Calculated properties

| crystal | space group | system | theory | remark | result | observed |
|---|---|---|---|---|---|---|
| monoclinic zirconia | - | biaxially strained by -1% in the (010) plane | HSE06@PBE | - | calculated bandgap energy 5.53 eV | unstrained ZrO2 (P21/c): band gap = 5.5 eV |
| ordered Si0.5Ge0.5 | #166 | - | SevenNet-l3i5 (machine-learned potential) | without LO-TO splitting | maximum zone-center phonon frequency (no LO-TO splitting) 454 1/cm | Si0.5Ge0.5 (diamond-type random alloy, Fd-3m): highest zone-centre phonon = 490 cm⁻¹ (film, 300 K, Raman scattering) |
| ordered Ta0.5Nb0.5C | #227 | - | DFT-PBE | - | volume per atom 11.2 A^3/atom | - |
| LaPb2NbO6 | #38 | - | DFT-PBE | doubtful | hole effective mass (harmonic mean over directions) 1.039 mₑ | - |
| BaGa2H2 | P-3m1 | -3% uniaxial strain along [0001] | PET-MAD-S 1.6 (machine-learned potential) | - | min. optical phonon freq. at Γ (imag. as negative) 103.4 1/cm | - |
| SrCN2 | R-3m | on the lattice of CaCN2 | MACE-MPA-0 (machine-learned potential) | without LO-TO splitting | maximum zone-center phonon frequency (no LO-TO splitting) 2098 1/cm | - |
| WMoSe4 | P-6m2 | -3.6% biaxial strain in the (0001) plane | GFN1-xTB (tight binding) | doubtful: it relaxed to a cell whose proportions differ from the given one's by over 8% | E(ε) − E(0) 29.49 meV/atom; mean in-plane normal stress in the tension-positive convention -7.214 GPa | - |
| H12CuSiN2O6 | P-1 | - | PBEsol+D3 | - | calculated bandgap energy 0.59 eV | - |
| hafnium disilicide | #70 | - | DFT (LDA) | - | volume per atom 15.5 A^3/atom | HfSi2 (Cmcm): volume = 16.23 Å³/atom (diffraction) |
| B2NSb | #156 | biaxially strained by -1% in the (0001) plane | SevenNet-0 (machine-learned potential) | doubtful: it relaxed to a cell whose proportions differ from the given one's by over 8% | E(ε) − E(0) 2.008 meV/atom; mean in-plane normal stress in the tension-positive convention -2.842 GPa | - |
| TaW | #65 | uniaxially strained by +1.5% along [100] | DFT-PBEsol | - | average DOS within approximately ±0.2 eV of the Fermi level 0.717 states/eV per atom; average band velocity magnitude at EF 6.556 10⁵ m/s; E(ε) − E(0) 2.531 meV/atom; uniaxial normal stress (compression negative) 3.496 GPa | - |
| Cs2AgAsCl6 | P4/mmm | at 6 GPa | DFT (r2SCAN) | - | calculated bandgap energy 0.00 eV | - |
| cristobalite silica | #92 | - | DFT-PBEsol | - | volume per atom 14.9 A^3/atom | volume = 14.27 Å³/atom (diffraction) |
| AuSn3 | #225 | - | PET-OMAD-S (machine-learned potential) | - | min. optical phonon freq. at Γ (imag. as negative) 47.53 1/cm | - |
| SnPtS4 | #164 | - | PET-OMAD-S+D3(BJ) (machine-learned potential) | doubtful: it relaxed to a cell whose proportions differ from the given one's by over 8% | min. optical phonon freq. at Γ (imag. as negative) 48.05 1/cm | - |
| ordered Sc0.75Al0.25N | #187 | - | DFT (LDA) | - | CBM effective mass 0.45 mₑ | - |
| ordered GaTe0.5Se0.5 | #164 | - | PBE+D3(BJ) | - | C13 10.70 GPa; C33 37.76 GPa; C44 10.27 GPa | - |
| Ag12Sn3Sb | #25 | uniaxially strained by -3% along [100] | DFT (r2SCAN) | - | largest Ag–ligand distance in the first coordination shell 3.168 Å; mean transverse strain ε_trans 1.223 % | - |
| Ga5AlP5As | #8 | pressurized to 1.5 GPa | HSE06@PBE | - | calculated bandgap energy 1.20 eV | - |
| ScY2AlO6 | #8 | - | MACE-MPA-0 (machine-learned potential) | - | Hill-averaged shear modulus GH 40.27 GPa; Hill-averaged Young's modulus 104.4 GPa; Poisson's ratio (Hill) 0.296; longitudinal sound velocity vl (polycrystalline) 5.863 km s⁻¹; vt (polycrystal) 3.154 km s⁻¹; Debye temperature (elastic) 433.1 K | - |
| ordered Sr0.5Ca0.5TiO3 | #99 | - | DFT (r2SCAN) | - | CBM effective mass 0.62 mₑ | - |
| MgTiO3 | R-3 | on the lattice of MgSnO3 | GLLB-SC | doubtful | CBM effective mass 4.49 mₑ | - |
| Ga6InAlN8 | P-42m | - | DFT-PBEsol | - | ρ 5.958 g/cm3; mean NN distance 1.944 Å; unit-cell parameter a 4.544 Å; unit-cell parameter c 9.071 Å; ⟨dNN⟩ (Ga site, 4-fold coordination) 1.956 Å | - |
| Mg3Ag | #194 | - | DFT-PBE | - | calculated bandgap energy 0.00 eV | Mg3Ag (phase not stated): band gap = 0 eV (metallic, no gap) |